First-principles data

wurtzite SiGe in P6₃mc, (112̄0) surface plane, slab thickness 5.9 Å, H-passivated by GGA-PBEsol → computed bandgap energy 2.1 eV [experiment: Si0.5Ge0.5 (alloy, amorphous): optical gap 1.43 eV (film, hydrogenated a-Si,Ge:H, about 50 at.% Ge, magnetron sputtered, Tauc plot)]
vacancy-ordered double perovskite Rb2PdCl6 in Fm-3m, (111) surface, 17.1 Å film by HSEsol → computed bandgap energy 2.4 eV
indium monoantimonide, (110)-oriented slab, approx. thickness 9 Å, P instead of the outermost Sb by HSE → computed bandgap energy 1.0 eV
tetragonal Al₄Sb₂AsP in P4̄2m by GW (G0W0 from PBE) → computed bandgap energy 1.2 eV
orthorhombic lanthanum lutetium oxide in Pnma, (001) surface plane, 11.6 Å slab by GGA-PBE → computed bandgap energy 3.0 eV [experiment: bulk LaLuO3 (perovskite, Pnma): optical gap 5.6 eV]
rhombohedral germanium(II) selenide in R3m, (112̄0) surface plane, 11.7 Å slab by HSE06@PBE → computed bandgap energy 1.0 eV [experiment: bulk GeSe (Pnma): band gap 1.13 eV (single crystal, room-temperature absorption)]
Pb5SeTe4 in R-3m by HSEsol → computed bandgap energy 0.9 eV
monoclinic Ge₂SSe in P2₁/m, atomically thin sheet, 2L by WC → computed bandgap energy 1.0 eV [experiment: bulk Ge2SSe (alloy, Pnma): band gap 1.28 eV (optical absorption)]
Sr2H2BrCl in P4mm by HSE06@PBE → computed bandgap energy 5.2 eV
4H-Ag in P63/mmc by PBE+rVV10L → computed bandgap energy 0.0 eV [experiment: Ag (Fm-3m): band gap 0 eV (a metal, no gap)]
orthorhombic HfZrSi₂O₈ in Imm2 by HSE → computed bandgap energy 4.8 eV
trigonal CdZnO₂ in P3m1, (112̄0) surface plane, 6.9 Å slab by RPBE → computed bandgap energy 1.0 eV